{"formula": "Ag6SnWS8", "sg": "F-43m", "xc": "r2SCAN", "volume [Å^3/atom]": 25.4}
{"formula": "Ta3Ga2", "sg": "P4/mbm", "xc": "r2SCAN", "volume [Å^3/atom]": 16.4}
{"formula": "ScNi2In", "sg": "Fm-3m", "xc": "r2SCAN", "volume [Å^3/atom]": 15.1}
{"formula": "Cu2BeGeSe4", "sg": "I-4, No. 82", "xc": "HSE06", "volume [Å^3/atom]": 20.4}
{"formula": "Sc4ZrN5", "sg": "I4/m, No. 87", "xc": "r2SCAN", "volume [Å^3/atom]": 11.5}
{"formula": "LaPdSi2", "sg": "Cmcm", "xc": "r2SCAN", "volume [Å^3/atom]": 19.7}
{"formula": "LiLa3Ir8", "sg": "R3m", "xc": "r2SCAN", "volume [Å^3/atom]": 18.4}
{"formula": "LiSrYS3", "sg": "C2/m, No. 12", "xc": "r2SCAN", "volume [Å^3/atom]": 22.6}
{"formula": "Rb2TiTeO6", "sg": "Fm-3m, No. 225", "xc": "r2SCAN", "volume [Å^3/atom]": 12.5}
{"formula": "Hg4BeSe5", "sg": "I-4, No. 82", "xc": "r2SCANh", "volume [Å^3/atom]": 26.2}
{"formula": "Tb3GaO6", "sg": "Cmc2_1, No. 36", "xc": "r2SCAN", "volume [Å^3/atom]": 13.4, "measured": "volume = 13.64 Å³/atom (diffraction)"}
{"formula": "K3TiSe3", "sg": "P21/c", "xc": "r2SCAN+rVV10", "volume [Å^3/atom]": 30.4}